C10H14N8O2 (P-1): calculated and measured properties

Volume. Calculations give 8.38 Å³/atom with r2SCAN+rVV10. Measurements give 9.13 Å³/atom (293 K, diffraction).